Simulation summary

## PtNiGeSi (space group Pmn2₁), (100) face, 5.3 Å slab
DFT-PBE results
surface energy: 1.30 J/m^2

## V₂CN (space group P4/mmm), B_C, 12.5% B substitution
DFT (LDA) results
electronic density of states near the Fermi level (within about 0.4 eV): 0.660 states/eV per atom

## LiLaIn₆ (space group P4/mmm), neutral V_In (next to 8 In and 4 La), calculated in a cell of 32 atoms
DFT-r2SCAN results
electronic density of states near the Fermi level (within about 0.4 eV): 0.455 states/eV per atom

## herzenbergite (tin(II) sulfide), (110) face, 7.6 Å slab
HSEsol results
ionisation energy: 5.64 eV
experimental value: SnS (Pnma): ionisation energy 4.71 eV (single crystal, 300 K, XPS)

## NaCl-type aluminum arsenide
DFT-PBEsol results
cell volume per atom: 18.1 Å³ per atom
experimental value: AlAs (F-43m): volume 22.67 Å³/atom (diffraction)

## NaSb (space group P2₁/c), (001) face, 11.0 Å slab
HSE06@PBE results
computed lowest direct band-gap energy E_dir: 1.412 eV
experimental value: bulk NaSb (P21/c): band gap 0.82 eV

## D022 VNi₃ (space group I4/mmm), neutral Hᵢ, Ni-rich environment, 36 atoms per supercell
PET-OMat-S (machine-learned potential) results
formation enthalpy: 0.13 eV

## InGaZnO4 (space group R3m), Li substituting for Zn, 1 in 4
DFT-PBEsol results
lattice parameter a: 3.313 Å
c-axis length: 25.72 Å
mean dopant–neighbour distance over the 4 closest atoms: 2.021 Å
volume change per atom: -0.571 %

## InAl₄P₃As₂ (space group R3m)
PET-OMat-S (machine-learned potential) results
C44: 35.07 GPa
Poisson's ratio (Hill): 0.263
theoretical Vickers hardness (Hv, empirical model): 5.999 GPa
vL (polycrystal): 6.056 km s⁻¹
polycrystalline transverse sound velocity: 3.435 km s⁻¹
ΘD (elastic): 400.1 K

## BaPb₃ (space group R3̄m), (0001) face, 5.7 Å slab
DFT-PBE results
electronic density of states near the Fermi level (within about 0.2 eV): 0.448 states/eV per atom

## PdZn, thin film exposing the (101) face, thickness ≈ 9 Å, Mg substituted for the outermost Zn
DFT-PBE results
electronic density of states near the Fermi level (within about 0.2 eV): 0.323 states/eV per atom

## CdZnTe₂ (space group P3m1)
bond-order (force field) results
cell volume per atom: 30.7 Å³ per atom

## SiC (silicon carbide) (space group P6̄m2), (112̄0) face, 10.8 Å slab
DFT-PBE results
E_vac − E_CBM: 4.37 eV
experimental value: SiC (6H, P63mc): electron affinity 3.7 eV (300 K)

## HfTiRuCu (space group P4mm), (110) face, 6.6 Å slab
DFT-PBEsol results
work function: 4.26 eV

## fcc gold, neutral Cᵢ, 27-atom supercell, referenced to the pure elements
MACE-MPA-0 (machine-learned potential) results
formation enthalpy: 4.26 eV

## Fe3Ni2 (space group C2/m), (110) surface, 3.8 Å film
EAM (force field) results
surface energy: 1.77 J/m^2